B8 N8 O6 Ti3 (space group #2); r2SCAN; calculated band gap E_g: 2.48 eV
Ag27 In4 P1 (space group #221); r2SCAN; ρ: 9.94 g/cm^3; ΔE vs. competing phases: 50 meV per atom; atomization energy per atom: 2.82 eV/atom; electronic DOS g(E_F): 0.28 per eV per atom
C4 N5 S3 (space group #14); r2SCAN+rVV10; cell volume per atom: 13.2 Å³ per atom [lab value: volume 13.66 Å³/atom (293 K, diffraction)]
Mo1 Sn1 Ta1 (space group #129); r2SCAN; magnetic moment per atom: 0.00 μ_B/atom